{"formula": "scheelite scandium orthovanadate", "case": "biaxial ε∥ = +0.75%, (001) plane", "xc": "DFT (r2SCAN)", "remark": "without LO-TO splitting", "top optical phonon [cm⁻¹]": 831, "expt.": "unstrained ScVO4 (I41/a): highest zone-centre phonon 826.1 cm⁻¹ (powder, Raman)"}
{"formula": "MnZn5", "sg": "Cmmm", "xc": "hybrid DFT (HSE06)", "remark": "without LO-TO splitting", "top optical phonon [cm⁻¹]": 201}
{"formula": "monoclinic Ag2Cl6S", "sg": "C2/m, No. 12", "xc": "DFT-PBEsol", "remark": "without LO-TO splitting", "top optical phonon [cm⁻¹]": 304}
{"formula": "Rb2SeO2F4", "sg": "I4/m", "case": "on the lattice of Rb2TeO2F4", "xc": "DFT-PBEsol", "remark": "without LO-TO splitting", "top optical phonon [cm⁻¹]": 830}
{"formula": "orthorhombic Al4As3P", "sg": "Amm2, No. 38", "case": "at 6 gigapascals", "xc": "DFT (r2SCAN)", "remark": "without LO-TO splitting", "top optical phonon [cm⁻¹]": 444}
{"formula": "SrZnSbH", "sg": "P3m1", "xc": "DFT-PBEsol", "remark": "without LO-TO splitting", "top optical phonon [cm⁻¹]": 1247}
{"formula": "Cd3Hg2Se2Te3", "sg": "R3m", "xc": "DFT (r2SCAN)", "remark": "without LO-TO splitting", "top optical phonon [cm⁻¹]": 185}
{"formula": "tetragonal BaNiP2V", "sg": "I-4m2, No. 119", "case": "biaxial ε∥ = +1.6%, (110) plane", "xc": "SevenNet-0 (machine-learned potential)", "remark": "without LO-TO splitting", "top optical phonon [cm⁻¹]": 315}
{"formula": "rhombohedral AlAsB3Sb3", "sg": "R3m, No. 160", "case": "using the B3AlPSb3 cell parameters", "xc": "PET-OMAD-S (machine-learned potential)", "remark": "without LO-TO splitting", "top optical phonon [cm⁻¹]": 683}
{"formula": "Mn2CoNi9", "sg": "P-3m1", "xc": "MACE-MPA-0 (machine-learned potential)", "remark": "without LO-TO splitting", "top optical phonon [cm⁻¹]": 271}
{"formula": "monoclinic Fe5Ir", "sg": "C2/m, No. 12", "xc": "DFT (r2SCAN)", "remark": "without LO-TO splitting", "top optical phonon [cm⁻¹]": 323}
{"formula": "Pb3Sn2HgTe6", "sg": "C2/m", "xc": "MACE-MPA-0 (machine-learned potential)", "remark": "without LO-TO splitting", "top optical phonon [cm⁻¹]": 103}